{"formula": "AgGaTe2", "sg": "C2/m", "experimental value": "AgGaTe2 (I-42d): volume 29.51 Å³/atom (diffraction)", "xc": "DFT (r2SCAN)", "volume per atom [Å³ per atom]": 24.8}